First-principles data

At the HSE06 level, Ba$_{2}$InTaO$_{6}$ (Fm$\bar{3}$m, #225) shows a calculated energy band gap of 5.95 eV.

According to r2SCAN+rVV10, CsAuF$_{4}$ (Immm, #71) has a calculated energy band gap of 2.79 eV.

At the HSE06 level, Na$_{2}$Se$_{2}$ (P6$_{3}$/mmc, #194) shows a calculated energy band gap of 1.42 eV.

At the PBE0 level, mixed-valence perovskite CsAuBr₃ shows a calculated energy band gap of 2.21 eV. In the lab, CsAuBr3 (I4/mmm) shows a band gap of 1.6 eV (optical measurement).

According to PBE, Gd$_{3}$V$_{2}$B$_{10}$ (P6/mmm, #191) has a calculated energy band gap of 0.00 eV.

At the HSE06 level, K$_{3}$Ag$_{3}$Sb$_{2}$ (I$\bar{4}$3m, #217) shows a calculated energy band gap of 0.76 eV.

According to HSE06, Ac2MgO4 (I4/mmm) has a calculated energy band gap of 3.85 eV.

According to HSE06, ZrTaN$_{3}$ (Cmcm, #63) has a calculated energy band gap of 0.00 eV.